Calculated properties

At the hybrid DFT (HSE06) level, BiCdSbO6 in P312 shows a calculated energy gap of 2.2 eV. When Ni2FeSe4 (C2/m) is measured, the band gap is 0 eV (metallic, no gap). According to DFT (r2SCAN), Ni2FeSe4 in I-42m has a calculated energy gap of 0.0 eV.